{"compound": "CrB-type nickel monoboride", "method": "r2SCAN meta-GGA", "a-axis lattice constant [Å]": 2.921, "unit-cell edge length b [Å]": 7.304, "lattice parameter c [Å]": 2.962, "calculated density [g/cm3]": 7.306, "mean nearest-neighbour distance [Å]": 1.933, "expt.": "a = 2.925, b = 7.396, c = 2.966 Å (diffraction, on the paper's own axes), density = 7.13 g/cm³ (CrB type)"}
{"compound": "BaPdO3", "space_group": "P63mc", "system": "+2.4% uniaxial strain along [11-20]", "method": "r2SCAN+D3(BJ)-ATM+SOC", "theoretical bandgap energy [eV]": 1.91}
{"compound": "HgK2Br3Cl", "space_group": "No. 8", "method": "MACE-MPA-0 (machine-learned potential)", "cell volume per atom [Å³ per atom]": 35.2}
{"compound": "Mo2RuNi", "space_group": "I4/mmm", "method": "r2SCAN meta-GGA", "basal-plane ρλ [10⁻¹⁶ Ω m²]": 6.992, "ρλ along the c-axis [10⁻¹⁶ Ω m²]": 10.12, "ΔE relative to P4/mmm [meV/atom]": 10.82}